First-principles data

trigonal calcium cadmium phosphide Ca2CdP2 in P3m1 was studied in DFT-r2SCAN, where its mean atomic volume equals 24.4 Å³/atom. As measured, Ca2CdP2 (Cmc21) has a volume of 23.95 Å³/atom (296 K, diffraction). Within DFT-HSE06, HfGaAl2 in P4/mmm is found to have a mean atomic volume of 16.9 Å³/atom. Within DFT-HSE06, orthorhombic VMoIrAu intermetallic in Pmmm is found to have a mean atomic volume of 14.6 Å³/atom. WP2 in C2/m (+1.5% uniaxial strain along [100]) was studied in DFT-PBEsol, where its mean atomic volume equals 14.5 Å³/atom. In experiments on unstrained WP2 (C2/m), the volume is 14.60 Å³/atom (diffraction). orthorhombic magnesium cadmium zinc sulfide MgCd2Zn2S5 in Imm2 (-1% biaxial strain in the (001) plane) was studied in DFT-HSE06, where its mean atomic volume equals 22.4 Å³/atom. cubic AlHfIr2 intermetallic in Fm-3m was studied in DFT-PBEsol, where its mean atomic volume equals 15.5 Å³/atom. cubic Cs3TeO4F in P-43m (+3% biaxial strain in the (111) plane) was studied in r2SCAN+D4, where its mean atomic volume equals 26.8 Å³/atom. monoclinic BaSO3 in P21/m was studied in PET-OMat-S+D3(BJ) (machine-learned potential), where its mean atomic volume equals 16.6 Å³/atom. orthorhombic hafnium niobium tantalum germanide HfNbTa2Ge2 in Cmcm was studied in PET-MAD-S 1.6 (machine-learned potential), where its mean atomic volume equals 17.6 Å³/atom. tetragonal Sc2AgAsSe2 in I-4m2 was studied in PET-OMat-S (machine-learned potential), where its mean atomic volume equals 28.3 Å³/atom. Within DFT-HSE06, trigonal GeSn2 in P3m1 (+3% uniaxial strain along [0001]) is found to have a mean atomic volume of 31.6 Å³/atom. Within DFT (LDA), trigonal indium bismuth selenide In2Bi2Se5 in P-3m1 (-4.5% biaxial strain in the (0001) plane) is found to have a mean atomic volume of 24.8 Å³/atom.